DFT results

[r²SCAN fit to orders, Monte Carlo] orthorhombic nickel chromate (NiCrO4) in Cmcm, no. 63, transition: Néel: antiferromagnetic ordering temperature T_N by total-energy mapping = 19 K [observed: Néel temperature = 23 K (orthorhombic)]
[r²SCAN fit to orders, Monte Carlo] orthorhombic copper(II) pyrovanadate (Cu2V2O7) in Fdd2, no. 43, transition: Néel: antiferromagnetic ordering temperature T_N by total-energy mapping = 34 K [observed: Néel temperature = 35 K (from the magnetisation, on a polycrystal)]